Relaxed structures from a DFT study of interstitial Ar in Sb2Se3 (Pnma)

They can include metastable forms and reference structures, such as a clean host or a free molecule. Learned potentials proposed many of the starting structures, and made any amorphous part.

A periodic cell (ArSb24Se36, charge +2), relaxed in HSE06:
61
Lattice="0 0 -11.609 0 -11.9659 0 -12.0115 0 0" pbc="T T T"
Sb -4.254 -9.066 -11.18
Sb -4.278 -5.03 -11.181
Sb -4.296 -1.088 -11.127
Se -10.57 -8.758 -10.968
Se -10.634 -4.865 -11.003
Se -10.695 -0.932 -10.948
Sb -0.127 -6.825 -10.185
Se -6.578 -9.068 -10.112
Se -6.578 -5.102 -10.082
Se -6.653 -1.095 -10.081
Sb -11.845 -10.778 -9.749
Sb -11.879 -2.903 -9.628
Se -3.466 -11.045 -9.374
Se -3.423 -7.087 -9.393
Se -3.493 -3.056 -9.353
Se -9.39 -11.253 -8.666
Ar -9.086 -6.293 -8.351
Se -9.651 -2.899 -8.049
Sb -5.583 -11.002 -7.76
Sb -5.529 -7.046 -7.817
Sb -5.607 -3.049 -7.765
Se -8.603 -9.376 -7.536
Se -0.677 -0.77 -7.384
Se -0.625 -4.869 -7.204
Se -0.313 -8.774 -7.043
Sb -10.254 -0.83 -6.553
Se -4.439 -9.044 -6.389
Se -4.471 -5.042 -6.408
Se -4.477 -1.083 -6.378
Sb -10.408 -4.566 -5.945
Sb -10.229 -8.84 -5.488
Sb -1.72 -10.615 -5.431
Sb -1.767 -6.682 -5.395
Sb -1.801 -2.672 -5.44
Se -7.511 -7.128 -5.193
Se -7.57 -3.112 -5.16
Se -7.481 -11.187 -5.108
Se -11.359 -2.687 -4.403
Se -11.435 -10.898 -4.174
Se -11.533 -6.635 -4.079
Sb -6.388 -9.121 -3.798
Sb -6.451 -5.11 -3.803
Sb -6.357 -1.162 -3.766
Se -2.512 -8.807 -3.567
Se -2.559 -4.702 -3.634
Se -2.479 -0.804 -3.622
Se -8.522 -9.068 -2.216
Se -8.559 -5.083 -2.198
Se -8.504 -1.125 -2.172
Sb -0.327 -8.89 -2.139
Sb -0.432 -4.695 -2.078
Sb -0.471 -0.888 -1.884
Se -5.373 -11.07 -1.484
Se -5.354 -7.065 -1.499
Se -5.378 -3.121 -1.409
Se -1.595 -6.77 -0.802
Se -1.536 -10.795 -0.646
Se -1.691 -2.797 -0.566
Sb -7.708 -11.103 -0.425
Sb -7.697 -7.081 -0.449
Sb -7.736 -3.09 -0.397

A periodic cell (ArSb24Se36, charge +1, net moment 1 μB), relaxed in HSE06 with forces of up to 0.11 eV/Å left:
61
Lattice="0 0 -11.609 0 -11.9659 0 -12.0115 0 0" pbc="T T T"
Se -0.886 -9.528 -11.328
Sb -4.19 -4.981 -11.222
Sb -4.151 -9.026 -11.088
Sb -4.387 -1.075 -11.093
Se -10.374 -4.942 -11.049
Ar -9.762 -8.942 -10.863
Se -10.457 -0.932 -10.867
Se -6.533 -5.023 -10.168
Se -6.517 -8.998 -10.1
Se -6.728 -1.064 -10.044
Sb -11.579 -3.01 -9.761
Sb -11.808 -6.64 -9.549
Se -3.362 -6.997 -9.41
Se -3.412 -3.021 -9.38
Se -3.502 -11.031 -9.312
Sb -11.887 -11.241 -9.217
Se -9.562 -10.863 -8.069
Se -9.602 -6.819 -8.104
Se -9.493 -2.969 -8.057
Sb -5.638 -10.937 -7.776
Sb -5.502 -6.988 -7.818
Sb -5.536 -2.984 -7.785
Se -0.644 -8.854 -7.293
Se -0.569 -1.031 -7.26
Se -0.663 -4.861 -7.119
Se -4.407 -8.972 -6.446
Se -4.368 -4.985 -6.437
Se -4.441 -0.975 -6.437
Sb -10.269 -8.895 -6.33
Sb -10.189 -4.851 -6.303
Sb -10.233 -0.956 -6.163
Sb -1.683 -6.71 -5.374
Sb -1.681 -10.825 -5.276
Se -7.511 -11.039 -5.187
Se -7.466 -7.031 -5.219
Se -7.488 -3.067 -5.217
Sb -1.759 -2.839 -5.218
Se -11.261 -10.878 -4.406
Se -11.314 -2.814 -4.363
Se -11.341 -6.857 -4.31
Sb -6.328 -9.034 -3.869
Sb -6.309 -5.047 -3.889
Sb -6.35 -1.051 -3.854
Se -2.368 -4.803 -3.496
Se -2.368 -0.85 -3.475
Se -2.392 -8.976 -3.448
Se -8.423 -9.002 -2.28
Se -8.421 -5.032 -2.273
Se -8.49 -1.066 -2.257
Sb -0.152 -8.602 -2.245
Sb -0.107 -4.75 -2.037
Sb -0.182 -0.924 -1.88
Se -5.282 -11.05 -1.56
Se -5.176 -6.999 -1.579
Se -5.319 -3.014 -1.478
Se -1.31 -6.714 -0.843
Se -1.393 -2.906 -0.66
Sb -7.612 -11.062 -0.56
Sb -7.494 -6.982 -0.531
Sb -7.687 -3.079 -0.443
Se -1.804 -11.596 -0.279

A periodic cell (ArSb24Se36), relaxed in HSE06:
61
Lattice="0 0 -11.609 0 -11.9659 0 -12.0115 0 0" pbc="T T T"
Sb -4.157 -8.966 -11.397
Sb -4.236 -1.021 -11.258
Sb -4.229 -4.95 -11.242
Se -10.546 -5.024 -10.992
Se -10.549 -1.041 -10.989
Se -10.537 -9.014 -10.889
Se -6.477 -8.993 -10.322
Se -6.548 -5.024 -10.12
Se -6.554 -0.974 -10.127
Sb -11.801 -11.033 -9.684
Sb -11.798 -6.989 -9.68
Sb -11.708 -3.029 -9.664
Se -3.326 -10.955 -9.518
Se -3.347 -7.005 -9.509
Se -3.462 -2.986 -9.441
Se -9.596 -2.998 -8.052
Se -9.752 -11.081 -8.042
Se -9.749 -6.879 -8.036
Sb -5.345 -11.01 -7.892
Sb -5.375 -6.9 -7.885
Sb -5.585 -2.968 -7.861
Ar -7.632 -8.985 -7.46
Se -0.849 -8.962 -7.308
Se -0.771 -4.932 -7.238
Se -0.776 -1.026 -7.241
Se -4.4 -4.921 -6.472
Se -4.398 -1.029 -6.463
Se -4.389 -8.955 -6.432
Sb -10.542 -8.979 -6.263
Sb -10.39 -4.964 -6.28
Sb -10.392 -1.032 -6.289
Sb -1.804 -2.959 -5.368
Sb -1.836 -10.946 -5.339
Sb -1.834 -6.929 -5.343
Se -7.549 -3.036 -5.241
Se -7.571 -11.077 -5.123
Se -7.553 -6.938 -5.116
Se -11.457 -6.983 -4.353
Se -11.459 -10.955 -4.346
Se -11.474 -2.985 -4.296
Sb -6.416 -9.014 -3.852
Sb -6.418 -4.981 -3.825
Sb -6.435 -1.068 -3.833
Se -2.534 -8.95 -3.55
Se -2.566 -4.984 -3.546
Se -2.567 -0.953 -3.544
Se -8.517 -8.985 -2.224
Se -8.506 -4.96 -2.204
Se -8.51 -1.058 -2.199
Sb -0.355 -8.938 -2.072
Sb -0.392 -4.931 -2.056
Sb -0.387 -0.978 -2.066
Se -5.353 -10.999 -1.561
Se -5.344 -6.968 -1.554
Se -5.374 -2.998 -1.442
Se -1.503 -10.924 -0.709
Se -1.503 -6.95 -0.699
Se -1.539 -2.953 -0.673
Sb -7.677 -7.027 -0.453
Sb -7.679 -10.963 -0.446
Sb -7.742 -3.016 -0.418

A periodic cell (ArSb24Se36, charge -2), relaxed in HSE06 with forces of up to 0.10 eV/Å left:
61
Lattice="0 0 -11.609 0 -11.9659 0 -12.0115 0 0" pbc="T T T"
Sb -4.205 -8.927 -11.494
Sb -4.273 -5.029 -11.287
Se -10.302 -0.993 -11.255
Se -10.413 -5.095 -11.162
Sb -4.182 -1.034 -11.216
Se -10.352 -8.903 -10.97
Se -6.5 -9.03 -10.352
Se -6.546 -1.006 -10.164
Se -6.581 -5.045 -10.128
Sb -11.654 -6.961 -9.916
Sb -11.875 -2.53 -9.867
Sb -11.914 -11.479 -9.784
Se -3.33 -10.982 -9.527
Se -3.389 -7.034 -9.528
Se -3.447 -3.017 -9.459
Se -9.894 -11.185 -8.025
Se -9.748 -6.789 -7.993
Se -9.719 -2.856 -8.043
Sb -5.344 -11.036 -7.894
Sb -5.42 -6.93 -7.902
Sb -5.577 -2.994 -7.876
Ar -7.724 -9.063 -7.53
Se -0.921 -8.933 -7.233
Se -0.853 -4.867 -7.148
Se -0.842 -1.011 -6.933
Se -4.39 -8.973 -6.462
Se -4.392 -4.956 -6.507
Se -4.373 -1.058 -6.475
Sb -10.428 -4.852 -6.35
Sb -10.61 -8.888 -6.263
Sb -10.373 -1.014 -6.199
Sb -1.857 -10.887 -5.253
Sb -1.839 -6.876 -5.271
Se -7.491 -6.985 -5.152
Se -7.476 -3.082 -5.249
Sb -1.848 -2.967 -5.238
Se -7.495 -11.103 -5.138
Se -11.439 -6.961 -4.333
Se -11.486 -10.864 -4.233
Se -11.536 -3 -4.121
Sb -6.344 -1.107 -3.868
Sb -6.371 -9.027 -3.846
Sb -6.348 -5.037 -3.823
Se -2.626 -0.91 -3.451
Se -2.525 -8.882 -3.427
Se -2.559 -5.018 -3.391
Se -8.511 -9.015 -2.267
Se -8.479 -5.005 -2.265
Se -8.442 -1.09 -2.274
Sb -0.373 -0.931 -2.132
Sb -0.305 -8.919 -1.965
Sb -0.302 -4.954 -1.94
Se -5.328 -11.018 -1.589
Se -5.396 -6.992 -1.541
Se -5.341 -3.034 -1.491
Se -1.505 -10.928 -0.679
Se -1.515 -6.959 -0.602
Se -1.495 -2.884 -0.648
Sb -7.655 -10.994 -0.466
Sb -7.716 -3.051 -0.476
Sb -7.893 -7.072 -0.426

A periodic cell (ArSb24Se36, charge +2), relaxed in DD-RSH-CAM:
61
Lattice="0 0 -11.609 0 -11.9659 0 -12.0115 0 0" pbc="T T T"
Sb -4.246 -9.067 -11.184
Sb -4.272 -5.031 -11.18
Sb -4.292 -1.092 -11.127
Se -10.571 -8.757 -10.973
Se -10.632 -4.864 -11.008
Se -10.69 -0.927 -10.949
Sb -0.131 -6.825 -10.175
Se -6.576 -9.067 -10.108
Se -6.58 -5.104 -10.075
Se -6.657 -1.096 -10.072
Sb -11.86 -10.775 -9.749
Sb -11.888 -2.901 -9.627
Se -3.461 -11.046 -9.369
Se -3.413 -7.087 -9.388
Se -3.488 -3.057 -9.344
Se -9.392 -11.253 -8.676
Ar -9.089 -6.293 -8.359
Se -9.641 -2.899 -8.053
Sb -5.594 -11 -7.756
Sb -5.534 -7.047 -7.815
Sb -5.618 -3.05 -7.761
Se -8.593 -9.374 -7.548
Se -0.683 -0.767 -7.391
Se -0.627 -4.868 -7.208
Se -0.315 -8.771 -7.047
Sb -10.252 -0.827 -6.551
Se -4.437 -9.044 -6.379
Se -4.472 -5.044 -6.398
Se -4.478 -1.086 -6.367
Sb -10.399 -4.565 -5.947
Sb -10.22 -8.834 -5.491
Sb -1.725 -10.621 -5.427
Sb -1.774 -6.687 -5.393
Sb -1.805 -2.678 -5.446
Se -7.514 -7.133 -5.204
Se -7.57 -3.117 -5.168
Se -7.482 -11.188 -5.119
Se -11.354 -2.682 -4.397
Se -11.431 -10.897 -4.165
Se -11.525 -6.639 -4.075
Sb -6.379 -9.123 -3.801
Sb -6.444 -5.113 -3.807
Sb -6.348 -1.163 -3.772
Se -2.515 -8.805 -3.563
Se -2.561 -4.699 -3.63
Se -2.484 -0.807 -3.619
Se -8.531 -9.068 -2.224
Se -8.567 -5.084 -2.203
Se -8.509 -1.124 -2.177
Sb -0.32 -8.884 -2.134
Sb -0.421 -4.693 -2.075
Sb -0.463 -0.884 -1.882
Se -5.369 -11.074 -1.492
Se -5.353 -7.065 -1.506
Se -5.377 -3.123 -1.415
Se -1.603 -6.766 -0.804
Se -1.541 -10.791 -0.641
Se -1.691 -2.794 -0.555
Sb -7.712 -11.1 -0.426
Sb -7.705 -7.083 -0.448
Sb -7.742 -3.091 -0.396

A periodic cell (ArSb24Se36, charge +1, net moment 1 μB), relaxed in DD-RSH-CAM:
61
Lattice="0 0 -11.609 0 -11.9659 0 -12.0115 0 0" pbc="T T T"
Se -0.903 -9.496 -11.309
Sb -4.177 -4.984 -11.227
Sb -4.148 -9.026 -11.081
Sb -4.379 -1.071 -11.092
Se -10.379 -4.945 -11.047
Ar -9.78 -8.921 -10.87
Se -10.449 -0.936 -10.893
Se -6.531 -5.022 -10.17
Se -6.529 -9.004 -10.091
Se -6.731 -1.069 -10.035
Sb -11.597 -3.007 -9.772
Sb -11.847 -6.644 -9.505
Se -3.354 -6.999 -9.402
Se -3.407 -3.025 -9.382
Se -3.5 -11.032 -9.299
Sb -11.896 -11.228 -9.226
Se -9.549 -10.874 -8.08
Se -9.605 -6.824 -8.111
Se -9.485 -2.958 -8.071
Sb -5.656 -10.937 -7.775
Sb -5.511 -6.986 -7.813
Sb -5.545 -2.985 -7.79
Se -0.641 -8.853 -7.313
Se -0.582 -1.029 -7.249
Se -0.666 -4.879 -7.141
Se -4.417 -8.971 -6.43
Se -4.367 -4.986 -6.426
Se -4.445 -0.974 -6.433
Sb -10.26 -8.897 -6.329
Sb -10.19 -4.837 -6.302
Sb -10.224 -0.959 -6.182
Sb -1.683 -10.835 -5.287
Sb -1.697 -6.712 -5.346
Se -7.513 -11.046 -5.196
Se -7.464 -7.037 -5.23
Se -7.48 -3.073 -5.232
Sb -1.765 -2.838 -5.212
Se -11.256 -10.878 -4.405
Se -11.306 -2.825 -4.363
Se -11.327 -6.863 -4.309
Sb -6.32 -9.04 -3.874
Sb -6.293 -5.048 -3.897
Sb -6.338 -1.055 -3.854
Se -2.405 -8.964 -3.454
Se -2.364 -4.807 -3.47
Se -2.357 -0.843 -3.473
Se -8.431 -9.002 -2.289
Sb -0.151 -8.615 -2.253
Se -8.423 -5.032 -2.282
Se -8.502 -1.069 -2.269
Sb -0.077 -4.751 -2.029
Sb -0.147 -0.901 -1.861
Se -5.283 -11.05 -1.565
Se -5.172 -7.003 -1.589
Se -5.313 -3.013 -1.479
Se -1.302 -6.716 -0.834
Se -1.376 -2.889 -0.658
Sb -7.628 -11.067 -0.564
Sb -7.497 -6.981 -0.538
Sb -7.701 -3.082 -0.447
Se -1.8 -11.598 -0.248

A periodic cell (ArSb24Se36), relaxed in DD-RSH-CAM:
61
Lattice="0 0 -11.609 0 -11.9659 0 -12.0115 0 0" pbc="T T T"
Sb -4.15 -8.967 -11.401
Sb -4.23 -1.022 -11.261
Sb -4.223 -4.949 -11.246
Se -10.542 -5.027 -11.001
Se -10.547 -1.043 -10.999
Se -10.534 -9.015 -10.9
Se -6.474 -8.993 -10.315
Se -6.548 -5.024 -10.109
Se -6.554 -0.974 -10.116
Sb -11.809 -11.033 -9.695
Sb -11.808 -6.991 -9.692
Sb -11.717 -3.031 -9.676
Se -3.323 -10.956 -9.513
Se -3.345 -7.005 -9.502
Se -3.46 -2.986 -9.432
Se -9.599 -2.998 -8.059
Se -9.754 -11.08 -8.047
Se -9.752 -6.878 -8.044
Sb -5.349 -11.014 -7.884
Sb -5.38 -6.895 -7.877
Sb -5.596 -2.968 -7.852
Ar -7.633 -8.984 -7.46
Se -0.851 -8.961 -7.321
Se -0.774 -1.025 -7.251
Se -0.769 -4.931 -7.249
Se -4.399 -4.918 -6.46
Se -4.397 -1.032 -6.451
Se -4.391 -8.955 -6.421
Sb -10.541 -8.978 -6.261
Sb -10.383 -4.964 -6.275
Sb -10.385 -1.031 -6.282
Sb -1.811 -2.959 -5.37
Sb -1.841 -10.946 -5.343
Sb -1.839 -6.929 -5.348
Se -7.553 -3.036 -5.253
Se -7.571 -11.08 -5.131
Se -7.553 -6.936 -5.123
Se -11.459 -10.955 -4.334
Se -11.458 -6.982 -4.34
Se -11.474 -2.985 -4.284
Sb -6.409 -9.015 -3.862
Sb -6.41 -4.98 -3.834
Sb -6.428 -1.069 -3.842
Se -2.53 -8.949 -3.543
Se -2.562 -4.984 -3.537
Se -2.563 -0.953 -3.535
Se -8.521 -8.985 -2.232
Se -8.509 -4.959 -2.212
Se -8.513 -1.057 -2.206
Sb -0.342 -8.937 -2.062
Sb -0.375 -0.978 -2.056
Sb -0.38 -4.929 -2.045
Se -5.355 -11.002 -1.572
Se -5.346 -6.965 -1.565
Se -5.376 -2.999 -1.452
Se -1.505 -10.924 -0.703
Se -1.506 -6.948 -0.693
Se -1.542 -2.951 -0.664
Sb -7.688 -10.962 -0.443
Sb -7.685 -7.025 -0.45
Sb -7.748 -3.015 -0.414

A periodic cell (ArSb24Se36, charge -2), relaxed in DD-RSH-CAM:
61
Lattice="0 0 -11.609 0 -11.9659 0 -12.0115 0 0" pbc="T T T"
Sb -4.197 -8.932 -11.491
Sb -4.267 -5.029 -11.286
Se -10.311 -0.994 -11.251
Se -10.42 -5.092 -11.16
Sb -4.176 -1.037 -11.22
Se -10.366 -8.914 -10.967
Se -6.5 -9.032 -10.35
Se -6.55 -1.007 -10.156
Se -6.585 -5.047 -10.119
Sb -11.673 -6.963 -9.91
Sb -11.891 -2.547 -9.867
Sb -11.932 -11.46 -9.784
Se -3.326 -10.981 -9.521
Se -3.383 -7.034 -9.522
Se -3.444 -3.019 -9.452
Se -9.888 -11.178 -8.035
Se -9.742 -6.79 -8
Se -9.711 -2.858 -8.048
Sb -5.349 -11.04 -7.89
Sb -5.425 -6.923 -7.896
Sb -5.592 -2.995 -7.872
Ar -7.72 -9.061 -7.531
Se -0.923 -8.932 -7.238
Se -0.854 -4.865 -7.15
Se -0.84 -1.008 -6.945
Se -4.39 -4.953 -6.494
Se -4.371 -1.061 -6.466
Se -4.391 -8.973 -6.45
Sb -10.604 -8.892 -6.268
Sb -10.422 -4.854 -6.344
Sb -10.365 -1.009 -6.2
Sb -1.861 -10.888 -5.254
Sb -1.845 -6.878 -5.275
Se -7.479 -3.084 -5.259
Se -7.491 -6.983 -5.158
Sb -1.855 -2.963 -5.237
Se -7.497 -11.107 -5.148
Se -11.437 -6.959 -4.331
Se -11.478 -10.866 -4.228
Se -11.525 -2.997 -4.124
Sb -6.364 -9.028 -3.85
Sb -6.34 -1.108 -3.872
Sb -6.34 -5.037 -3.824
Se -2.525 -8.882 -3.421
Se -2.56 -5.012 -3.39
Se -2.628 -0.909 -3.444
Se -8.521 -9.017 -2.275
Se -8.485 -5.003 -2.27
Se -8.453 -1.089 -2.279
Sb -0.357 -0.932 -2.131
Sb -0.286 -8.916 -1.97
Sb -0.289 -4.955 -1.946
Se -5.325 -11.023 -1.596
Se -5.391 -6.992 -1.552
Se -5.339 -3.032 -1.495
Se -1.502 -10.928 -0.676
Se -1.514 -6.957 -0.6
Se -1.496 -2.883 -0.643
Sb -7.662 -10.997 -0.469
Sb -7.722 -3.048 -0.473
Sb -7.898 -7.072 -0.43
